{"compound": "LaF2I", "space_group": "R-3m", "system": "neutral La vacancy, 32-atom cell, from the pure elements", "method": "r2SCAN+D3(BJ)", "E_f [eV]": 11.14}
{"compound": "HfTa3WC5", "space_group": "I4mm, No. 107", "system": "(110) surface, 6.7 Å film", "method": "HSE06", "WF [eV]": 3.51}
{"compound": "CaMg3", "space_group": "P63/mmc, No. 194", "system": "(0001) surface, 10.6 Å film", "method": "r2SCAN+D4", "remark": "doubtful", "density of states within about 0.2 eV of the Fermi energy [states/eV per atom]": 0.585}
{"compound": "ordered Sr0.5Ca0.5Se0.5S1.5", "space_group": "Aem2, No. 39", "method": "r²SCAN", "reciprocal of the direction-averaged inverse hole effective mass [m0]": 0.487, "GH [GPa]": 32.27, "Hill-averaged Young's modulus [GPa]": 80.70, "excess enthalpy over a mechanical mixture of P4/nbm SrCaSe4 and P4/nbm SrCaS4 [meV/atom]": 13.81, "Poisson's ratio (Voigt–Reuss–Hill average)": 0.250, "longitudinal wave speed cL in a polycrystal [km s⁻¹]": 5.206}
{"compound": "Sn2O3", "space_group": "C2/m, No. 12", "system": "freestanding sheet, 2 layers", "method": "HSE06+D3(BJ)", "conduction-band effective mass [m0]": 0.47}
{"compound": "BaLaAuTe3", "space_group": "Cmcm", "system": "neutral La vacancy, 36-atom cell, from the pure elements", "method": "HSE06", "remark": "doubtful: it includes the strain energy of another functional's geometry", "E_f [eV]": 7.31}
{"compound": "LaScRhSi2", "space_group": "I-4m2, No. 119", "system": "(100) surface, 8.3 Å film", "method": "LDA", "remark": "doubtful: it includes the strain energy of another functional's geometry", "surface energy [J/m^2]": 1.72}
{"compound": "Bi2Se2Te", "space_group": "Immm", "system": "(100) surface, 10.6 Å film", "method": "HISS+SOC", "theoretical bandgap [eV]": 0.41, "experiment": "bulk Bi2Se2Te (alloy, R-3m): band gap 0.25 eV (ARPES at 10-80 K)"}